{"formula": "CaGa₂S₂Se₂", "sg": "Cccm", "xc": "r²SCANh", "formation energy per atom [eV/atom]": -1.26}
{"formula": "Mg₆Ni₁₃Rh₃Si₇", "sg": "R3m", "xc": "r²SCAN", "formation energy per atom [eV/atom]": -0.55}
{"formula": "N₉Zr₈", "sg": "P3̄m1", "case": "(0001) facet", "xc": "r²SCAN", "r2SCAN-calculated energy of nondissociative adsorption of H₂O [eV]": -0.44}
{"formula": "CeO₃Rb₂", "sg": "C2/m", "xc": "r²SCAN", "formation energy per atom [eV/atom]": -2.56}
{"formula": "GeO₃Tl₂", "sg": "P6₃/m", "xc": "HISS", "computed bandgap energy Eg from HISS [eV]": 3.62, "computed difference between the lowest direct and fundamental band gaps (E_dir − Eg) in HISS [eV]": 0.09}
{"formula": "Al₃B₂₀Hf₇", "sg": "P6̄m2", "xc": "r²SCAN", "surface energy γ of the lowest-energy face in its most stable termination [J m⁻²]": 0.78, "work function Φ for the most stable facet and termination [eV]": 4.92, "proportion of aluminum on the lowest-energy crystal face as viewed from above [%]": 49}
{"formula": "Pd8Au7In3", "sg": "Cmmm", "case": "(110) surface", "xc": "r²SCAN+rVV10", "surface energy per unit area [J m⁻²]": 1.65}
{"formula": "CuF₃₂Pa₄Tl₁₁", "sg": "Cm", "xc": "PBE0", "theoretical density [g cm⁻³]": 6.52, "decomposition energy (negative if stable) [meV per atom]": 19}
{"formula": "Bi₂O₄Pb", "sg": "Cmcm", "xc": "optB86b-vdW", "theoretical density [g cm⁻³]": 9.21, "decomposition energy (negative if stable) [meV per atom]": 61}
{"formula": "CuO₂", "sg": "Pnnm", "xc": "r²SCAN+U+rVV10", "bulk modulus [GPa]": 128}
{"formula": "Hg₃Os₄Zr₆", "sg": "I4/mmm", "case": "compare: mixture", "xc": "PBEsol", "Eg (PBEsol) [eV]": 0.00}
{"formula": "α-Be₃N₂", "xc": "HSE06", "computed direct gap Eg^dir [eV]": 4.58, "theoretical density [g cm⁻³]": 2.76, "decomposition energy (negative if stable) [meV per atom]": -1151, "experimental value": "density = 2.71 g/cm³ (α, cubic, theoretical); Be3N2 (Ia-3): band gap = 3.8 eV (film, ellipsometry)"}
{"formula": "Ge₂Na₂Se₅", "sg": "Pna2₁", "xc": "HSE06", "computed electronic band gap [eV]": 2.43}
{"formula": "BeTe₄Zn₃", "sg": "P6₃mc", "xc": "r²SCAN+rVV10", "magnetic moment per atom [μB per atom]": 0.00}
{"formula": "C₂SnTa₂Zr", "sg": "P6̄m2", "xc": "r²SCAN", "G [GPa]": 97, "E [GPa]": 239}
{"formula": "Cu₈MgSc₃", "sg": "P3m1", "case": "(011̄2) facet", "xc": "r²SCAN", "surface energy per unit area [J m⁻²]": 1.58}